With PBEsol, we obtain for GaIn$_2$Sc$_5$N$_8$ (Cm, monoclinic) an E$_{form}$ of -1.24 eV atom⁻¹.

With PBE, we obtain for ScLa$_3$O$_6$ (R3, rhombohedral) (remark: doubtful: it includes the strain energy of another functional's geometry) an E$_{form}$ of -3.27 eV atom⁻¹.

Calculations on ordered CdSe$_{0.5}$Te$_{0.5}$ (P$\bar{4}$m2, tetragonal) with PBEsol yield an E$_{form}$ of -0.46 eV atom⁻¹.

With PET-OMat-S (machine-learned potential), we obtain for Ge$_3$Si$_2$C$_3$ (P3m1, trigonal) an E$_{form}$ of 1.04 eV atom⁻¹.

Calculations on ZrCaGe$_2$Si$_2$ (Imm2, orthorhombic) with PBE yield an E$_{form}$ of -0.28 eV atom⁻¹.

Calculations on In$_2$B$_3$P$_5$ (Imm2, orthorhombic) with PET-OMAD-S (machine-learned potential) yield an E$_{form}$ of -0.06 eV atom⁻¹.

Calculations on GaInScN$_3$ (C2/c, monoclinic) with r2SCAN yield an E$_{form}$ of -0.69 eV atom⁻¹.

With r2SCAN+rVV10, we obtain for ScAs$_2$S$_4$I (P4/mmm, tetragonal) (remark: doubtful: it includes the strain energy of another functional's geometry) an E$_{form}$ of -0.61 eV atom⁻¹.

With PBE, we obtain for NaRbSe (F$\bar{4}$3m, cubic) an E$_{form}$ of -0.97 eV atom⁻¹.

Calculations on Y2ScInN4 (R-3m) with MACE-MPA-0 (machine-learned potential) yield an E$_{form}$ of -1.26 eV atom⁻¹.

Calculations on cadmium orthosilicate (Pbam, orthorhombic) with PBE yield an E$_{form}$ of -1.61 eV atom⁻¹.

Calculations on TaRuPb$_2$O$_6$ (Pmm2, orthorhombic) with MACE-MPA-0 (machine-learned potential) yield an E$_{form}$ of -1.76 eV atom⁻¹.

With PBEsol, we obtain for Cu$_4$RuCo (P4/mmm, tetragonal) an E$_{form}$ of 0.85 eV atom⁻¹.

With PBEsol, we obtain for PbGa (C2/m, monoclinic) an E$_{form}$ of 0.06 eV atom⁻¹.

With r2SCAN+rVV10, we obtain for MnMgF$_4$ (P4/mmm, tetragonal) (remark: doubtful: it includes the strain energy of another functional's geometry) an E$_{form}$ of -3.29 eV atom⁻¹.

With PBEsol, we obtain for Sn$_2$Na (I4/mmm, tetragonal) an E$_{form}$ of -0.13 eV atom⁻¹. In experiments on Sn2Na (phase not stated), the formation enthalpy is -20 kcal/mol (298 K).

With PBE, we obtain for NiFe$_2$ (P$\bar{3}$m1, trigonal) an E$_{form}$ of 0.05 eV atom⁻¹.

With PBEsol, we obtain for GaNiPdCu (F$\bar{4}$3m, cubic) (remark: doubtful: it includes the strain energy of another functional's geometry) an E$_{form}$ of -0.34 eV atom⁻¹.

Calculations on orthorhombic platinum silicide (Pnma, orthorhombic) with MACE-MPA-0 (machine-learned potential) yield an E$_{form}$ of -0.69 eV atom⁻¹. Measurements on PtSi (Pnma) find a formation enthalpy of -120 kJ/mol (298.15 K).

Calculations on Cu$_3$Ni$_3$Si$_2$ (Pmm2, orthorhombic) with PET-OMat-S (machine-learned potential) yield an E$_{form}$ of -0.24 eV atom⁻¹.

Calculations on TiWSi$_2$ (Pm, monoclinic) with PBEsol yield an E$_{form}$ of -0.46 eV atom⁻¹.

Calculations on BiSn$_5$ (R$\bar{3}$m, rhombohedral) with PBE yield an E$_{form}$ of 0.09 eV atom⁻¹.

With LDA, we obtain for IrCoGeSi (Pmn2$_1$, orthorhombic) an E$_{form}$ of -0.49 eV atom⁻¹.

With SCAN, we obtain for ordered AuAl$_{1.25}$Ga$_{0.75}$ (P$\bar{4}$2m, tetragonal) (P-42m order with 58% unlike pairs) (remark: doubtful: it includes the strain energy of another functional's geometry) an E$_{form}$ of -0.58 eV atom⁻¹.